{"compound": "(010) Cu₂GeS₃ surface", "space_group": "Fdd2, orthorhombic", "system": "slab thickness = 16.7 Å", "method": "DFT-HSE06", "computed band gap [eV]": 1.5, "experiment": "bulk Cu2GeS3 (Cc): band gap = 1.59 eV (exciton photoluminescence)"}
{"compound": "cubic Sc₂O₃", "system": "Y_Sc defect (site 2 of 2), site fraction 1/16", "method": "GW (G0W0@r2SCAN)", "computed widest gap near the Fermi level [eV]": 6.262, "computed gap between filled and empty levels [eV]": 6.262, "experiment": "undoped Sc2O3 (Ia-3): band gap = 6.3 eV"}
{"compound": "HgZn₄SeTe₄", "space_group": "Cm, monoclinic", "method": "PET-MAD-S 1.6 (machine-learned potential)", "lowest optical phonon at the zone centre (negative if imaginary) [cm⁻¹]": 29.88}
{"compound": "NiCu₇", "space_group": "P2/m, monoclinic", "system": "V_Cu⁰ defect (site 4 of 5), supercell of 32 atoms, under nickel-rich conditions", "method": "r2SCAN+rVV10", "formation energy [eV]": 1.3}
{"compound": "(101̄0) Co₅Ni surface", "space_group": "P6̄2m, hexagonal", "system": "slab thickness = 7.4 Å", "method": "DFT-PBEsol", "net magnetic moment [μB per atom]": 1.6}
{"compound": "(112̄0) NiAuAgIn₂ surface", "space_group": "P3m1, trigonal", "system": "slab thickness = 4.4 Å", "method": "DFT-PBEsol", "work function [eV]": 4.5}
{"compound": "Ca₂LaNbO₆", "space_group": "R3, rhombohedral", "system": "P_O defect (next to 2 Ca, 1 La and 1 Nb), site fraction 1/18", "method": "TASK", "net spin moment of the cell [μB]": 1, "largest spin moment on one atom [μB]": 0.358}
{"compound": "Mg₂In₃", "space_group": "R3̄m, rhombohedral", "method": "DFT-r2SCAN", "formation energy [eV per atom]": -0.1}
{"compound": "2H-VSe₂", "system": "two-dimensional (2D) nanosheet, 1-layer", "method": "HLE17", "largest spin moment on one atom [μB]": 1.770}
{"compound": "(010) monoclinic RhBi₂ surface", "system": "slab thickness = 6.8 Å", "method": "DFT-PBEsol", "ionization potential [eV]": 4.1}
{"compound": "(0001) Nb₃Se₄ surface", "space_group": "P6₃/m, hexagonal", "system": "slab thickness = 6.9 Å", "method": "vdW-DF-C09", "density of states within about 0.2 eV of the Fermi level [states/eV per atom]": 0.621}
{"compound": "Zr₃Ti₃GeSi₂", "space_group": "P6̄2m, hexagonal", "method": "MGGAC", "density of states within about 0.2 eV of the Fermi level [states/eV per atom]": 0.556}
{"compound": "TiNi₂Al₅", "space_group": "P2/m, monoclinic", "system": "Ga_Al defect (site 3 of 4), site fraction 1/20", "method": "DFT-PBEsol", "substitution energy [eV]": 0.1}
{"compound": "alpha-Ga₄GeO₈", "system": "S_O defect (next to 2 Ga and 1 Ge), 12.5% S-doped", "method": "DFT-HSE06", "lattice constant a [Å]": 12.39, "lattice constant b [Å]": 3.085, "lattice constant c [Å]": 9.333, "mean distance from the doped site to its 3 nearest neighbours [Å]": 2.288, "change in volume per atom [%]": 8.959}
{"compound": "(101̄0) SrCu₃Si₂ surface", "space_group": "P6₃/mmc, hexagonal", "system": "slab thickness = 10.4 Å", "method": "PET-MAD-S 1.6 (machine-learned potential)", "surface energy [J/m²]": 1.4}
{"compound": "ZrSnS₄", "space_group": "Imma, orthorhombic", "method": "optB88-vdW", "remark": "doubtful: the gap is so narrow that the bands may be inverted", "mean electron effective mass [electron masses]": 0.19}
{"compound": "FePd₉Sn₂", "space_group": "P4/mmm, tetragonal", "system": "Fe_Sn⁰ defect, 24-atom cell, chemical potentials of the pure elements", "method": "DFT-PBEsol", "formation energy [eV]": 2.0}
{"compound": "K2PbSnAs2", "space_group": "P3m1", "system": "(11-20) surface, 4.2 Å film", "method": "DFT-HSE06", "ionization potential [eV]": 3.8}
{"compound": "Ba₂Zn₇Al", "space_group": "P4̄m2, tetragonal", "method": "DFT-PBEsol", "density of states within about 0.4 eV of the Fermi level [states/eV per atom]": 0.627}
{"compound": "RbKSb₂S₄", "space_group": "C2, monoclinic", "method": "DFT-HSE06", "computed smallest direct gap [eV]": 2.514}
{"compound": "(110) In₂GeS surface", "space_group": "I4̄2d, tetragonal", "system": "slab thickness = 4.2 Å", "method": "DFT-HSE06", "mean distance to the nearest neighbour [Å]": 2.564, "distance between the film's outermost nuclei [Å]": 3.432, "shortest distance between two atoms [Å]": 2.490}
{"compound": "(100) MgCdZn₂O₄ surface", "space_group": "I4̄m2, tetragonal", "system": "slab thickness = 6.6 Å", "method": "DFT-HSE06", "surface energy [J/m²]": 0.6}
{"compound": "(0001) Co surface", "space_group": "R3̄m, rhombohedral", "system": "slab thickness = 14.7 Å", "method": "DFT (LDA)", "net magnetic moment [μB per atom]": 1.7}
{"compound": "(010) SrMgH₄ surface", "space_group": "Cmc2₁, orthorhombic", "system": "slab thickness = 6.6 Å", "method": "PBEsol+D3(BJ)", "electron affinity [eV]": 2.4}
{"compound": "Ti3Nb2", "space_group": "I4/mmm", "system": "(001) surface, 14.5 Å film", "method": "WC", "remark": "doubtful: it includes the strain energy of another functional's geometry", "surface energy [J/m²]": 1.8}
{"compound": "HfRhAl", "space_group": "Pnma, orthorhombic", "system": "In_Al defect, site fraction 1/8", "method": "PET-MAD-S 1.6 (machine-learned potential)", "substitution energy [eV]": 1.0}
{"compound": "AuCuInSn₃", "space_group": "P3m1, trigonal", "system": "V_In⁰ defect (next to 1 Au, 1 Cu and 6 Sn), simulation box of 36 atoms", "method": "DFT-r2SCAN", "density of states within about 0.4 eV of the Fermi level [states/eV per atom]": 0.384}
{"compound": "stillwellite-type PbBPO₅", "method": "DFT-HSE06", "formation energy [eV per atom]": -2.2}
{"compound": "Fe2Co3Pt4", "space_group": "C2/m", "system": "(001) surface, 7.5 Å film", "method": "DFT-PBEsol", "density of states within about 0.2 eV of the Fermi level [states/eV per atom]": 1.114, "spin polarisation near the Fermi level [%]": -58.26, "largest spin moment on one atom [μB]": 2.901}
{"compound": "monoclinic wolframite ScNbO₄", "system": "Hf_Sc defect, site fraction 1/4", "method": "r2SCAN+rVV10", "net spin moment of the cell [μB]": 1, "largest spin moment on one atom [μB]": 0.424}
{"compound": "TaRuCo₂", "space_group": "I4/mmm, tetragonal", "method": "DFT-r2SCAN", "bulk modulus [GPa]": 276}
{"compound": "Sc2S3", "space_group": "Fddd", "system": "Co substituting for Sc (site 2 of 2), 1 in 16", "method": "SevenNet-l3i5 (machine-learned potential)", "substitution energy [eV]": 5.4}